Cu2WS2Se2 in P2 / rev-vdW-DF2 / theoretical energy band gap 1.01 eV
hcp Ag, +1.5% biaxial strain in the (0001) plane / GGA-PBEsol / lattice parameter a 2.914 angstrom / lattice parameter c 4.623 angstrom / crystallographic density Dx 10.54 g/cm³ / mean NN distance 2.859 angstrom / min. Ag–1NN distance 2.859 angstrom / distance from silver to the furthest atom in its first coordination sphere 2.914 angstrom; vs expt.: unstrained Ag (Fm-3m): density = 10524 kg/m³ (293 K, purest); unstrained Ag (P63/mmc): a = 2.93, c = 4.79 Å (diffraction)
SSeW, two-dimensional structure, +1% biaxial strain in its plane / r2SCAN+SOC (remark: doubtful) / EA 3.69 eV
Ge2HfO8Zr in Amm2, #38 / MACE-MPA-0 (machine-learned potential) / V/N 10.9 Å^3/atom
Cu2HfVO4 in P4/mmm / revPBE / total magnetic moment per atom 0.30 μ_B/atom
CdMnCl4, sheet, -1% uniaxial strain in its plane, at right angles to a shortest lattice vector / GGA-PBEsol (remark: doubtful) / direction-averaged hole mass mh (harmonic mean) 1.513 m_e
CoNi4Si10 in I4/mmm, #139, +1% biaxial strain in the (001) plane / r2SCAN+rVV10 / V/N 12.8 Å^3/atom
CoRhAl2 in Imm2 / GGA-PBEsol (remark: doubtful: it includes the strain energy of another functional's geometry) / E_form -0.81 eV per atom
AlBe3Bi2P in P-6m2, #187, at 8 GPa / RPBE / D(E) averaged from about 0.2 eV below to about 0.2 eV above EF 0.218 states/eV per atom
Cs2TaNbO6 in P4/mmm / r2SCAN+rVV10 (remark: doubtful) / direction-averaged hole mass mh (harmonic mean) 0.599 m_e
AlSi3Ti4 in I4/mmm, #139 / PET-MAD-S 1.6 (machine-learned potential) / V/N 14.7 Å^3/atom
MoS3Se3W2 in Cm, #8 / PBE+D3(BJ) / lattice parameter a 12.59 angstrom / b-axis length 3.218 angstrom / lattice parameter c 9.701 angstrom / crystallographic density Dx 7.904 g/cm³ / mean NN distance 2.444 angstrom / conventional unit-cell parameter β 121.6 degrees
NbS8Sn3 in Pm, #6 / rev-vdW-DF2 / mean distance between the niobium site and the 6 closest atoms 2.495 angstrom
Hf3N6Nb2Si in P-3m1, #164 / r²SCAN / D(E) averaged from about 0.4 eV below to about 0.4 eV above EF 0.305 states/eV per atom
YTaO4 in P21, +2% biaxial strain in the (001) plane, other dimensions held / revPBE / theoretical energy band gap 3.13 eV; vs expt.: YTaO4 (phase not stated): optical gap = 5.1 eV (undoped, absorption and luminescence spectra)
YSc4InN6 in Amm2, +1.2% biaxial strain in the (001) plane / rev-vdW-DF2 / theoretical min. direct gap 1.048 eV
CrTe4W in P-6m2, #187, +1.2% biaxial strain in the (0001) plane / rev-vdW-DF2 / V/N 25.8 Å^3/atom
O5V2, two-dimensional structure / HSE / theoretical energy band gap 3.66 eV
alpha-N4Si3 / GFN1-xTB (tight binding) / theoretical energy band gap 4.78 eV; vs expt.: optical gap = 5.6 eV (powder, diffuse reflectance edge)
Si4Ta2TiZr in Pmm2, #25 / GGA-PBE / D(E) averaged from about 0.2 eV below to about 0.2 eV above EF 0.483 states/eV per atom
VF2Cl in P4/mmm, +1.5% biaxial strain in the (110) plane / PET-OMat-S (machine-learned potential) / V/N 19.0 Å^3/atom
SnPb2CGe2 in P3m1 / GGA-PBE / V/N 25.7 Å^3/atom
AgInTe2 in P3m1, #156 / DFT-LDA / DOS at the Fermi level 0.178 states/eV per atom / average vF 2.363 10⁵ m/s
ZrTiN in Pmn21 / GGA-PBEsol / V/N 13.9 Å^3/atom
cubic CTi / LAK / D(E) averaged from about 0.2 eV below to about 0.2 eV above EF 0.119 states/eV per atom / polycrystalline shear modulus in the Voigt-Reuss-Hill approximation 190.9 GPa / modulus of elasticity (Hill average) 459.4 GPa / elastic tensor component C11 535.3 GPa / elastic tensor component C12 119.1 GPa / elastic tensor component C44 180.3 GPa; vs expt.: shear modulus = 192.9 GPa (isotropic average), Young's modulus = 462 GPa (298 K, average value), C11 = 500 GPa (cubic, single crystal, 298 K), C12 = 110 GPa (single crystal), C44 = 175 GPa (cubic, single crystal, 298 K)
MgO4Zn3 in Pm, #6 / GGA-PBE / total-energy difference E − E(ordered Pmn21) -2.239 meV atom⁻¹
Li4O4Pb in Cmcm, #63 / GGA-PBEsol / E_form -1.67 eV per atom
CdPdY in P-62m, #189 / SevenNet-0 (machine-learned potential) / V/N 22.1 Å^3/atom
Mo2Si4TiZr in Pmm2, #25 / r²SCAN / crystallographic density Dx 5.866 g/cm³ / mean NN distance 2.542 angstrom / lattice parameter a 3.533 angstrom / b-axis length 7.273 angstrom / lattice parameter c 4.884 angstrom / mean first-shell distance ⟨R⟩ for the Mo site 2.672 angstrom
LiTaO3 in C2/c, -1% biaxial strain in the (100) plane / GGA-PBE / distance from lithium to the furthest atom in its first coordination sphere 2.216 angstrom / relative change in the (100) interplanar spacing 0.669 %
AsGa3Sb2 in I-4m2, #119, +2.4% uniaxial strain along [001] / GGA-PBEsol / E_strained − E_unstrained 2.927 meV atom⁻¹ / uniaxial stress (+ tensile, − compressive) 1.570 GPa
Mg9Tb11Ni4 in Cmmm / GGA-PBE / E_form -0.22 eV per atom